Calculated properties

Formula & Space group & System & Method & Remark & Result & measured \\
\hline
CsRb$_2$Au$_3$Sb$_2$ & #166 & constrained to the CsRb$_2$Au$_3$As$_2$ lattice & GGA-PBEsol & doubtful & mean electronic relative permittivity 10.61; long-wavelength refractive index (mean over directions) 3.258 & - \\
BiSbV2O8 & P2 & +4.5% biaxial strain in the (100) plane & HISS+SOC & - & calculated band gap 3.91 eV & - \\
VPd2Cu & P4/mmm & - & DFT-LDA & - & elastic Debye temperature 408.9 K & - \\
MnCuZn$_6$ & #123 & - & r2SCAN meta-GGA & - & magnetic moment 0.43 μB per atom & - \\
B1 InP & - & - & HSE12s & - & calculated band gap 0.00 eV & InP (phase not stated): band gap = 1.35 eV (direct, approximate) \\
AgInTe2 & I-42d & at 0.5 GPa & HSE06 hybrid DFT & without LO-TO splitting & highest zone-center phonon 168 cm⁻¹ & AgInTe2 (I-42d) at ambient pressure: highest zone-centre phonon = 168 cm⁻¹ (far-infrared reflectivity) \\
AgCuSi & #187 & - & HSE06 hybrid DFT & - & density of states within about 0.2 eV of the Fermi level 0.227 states/eV per atom; mean Fermi velocity 9.722 10⁵ m/s; shear modulus (Hill average) 16.28 GPa; Young's modulus (Hill average) 46.46 GPa; elastic constant C11 178.3 GPa; elastic constant C12 93.43 GPa & - \\
TaNb$_2$N & #12 & - & GGA-PBEsol & - & density of states within about 0.2 eV of the Fermi level 0.563 states/eV per atom; mean Fermi velocity 3.908 10⁵ m/s; shear modulus (Hill average) 92.30 GPa; Young's modulus (Hill average) 245.2 GPa; Poisson's ratio (Hill average) 0.328; longitudinal speed of sound in a polycrystal 5.764 km/s & - \\
Mo$_2$ReSSe$_5$ & #8 & -2.4% biaxial strain parallel to (001) & rVV10 & doubtful: the cell may not be fully relaxed; without LO-TO splitting & highest zone-center phonon 362 cm⁻¹ & - \\
MgZn$_2$CdTe$_4$ & #6 & - & PET-MAD-S 1.6 (machine-learned potential) & - & formation energy -0.71 eV per atom & - \\
Ti4Ni4In2BiSb & I-4 & - & HSE06 hybrid DFT & - & volume 17.3 Å³ per atom & - \\
ZnCd$_4$In$_2$S$_8$ & #119 & - & PET-OMAD-S (machine-learned potential) & - & shear modulus (Hill average) 18.90 GPa; Young's modulus (Hill average) 49.88 GPa; elastic constant C11 73.04 GPa; elastic constant C12 23.36 GPa; elastic constant C13 40.09 GPa; elastic constant C33 62.78 GPa & - \\
Ag$_2$InBiCl$_6$ & #146 & constrained to the Na$_2$InBiCl$_6$ lattice & LAK & - & calculated smallest direct gap 3.260 eV & - \\
BaMnSO & #11 & - & GGA-PBEsol & doubtful: it relaxed to a cell whose proportions differ from the given one's by over 8% & volume 19.0 Å³ per atom & - \\
ScTiFe3Re & R3m & - & GGA-PBEsol & not the ground state & formation energy -0.27 eV per atom & - \\
RhSi$_2$ & #140 & - & PBEsol+DMFT & - & calculated band gap 0.00 eV & - \\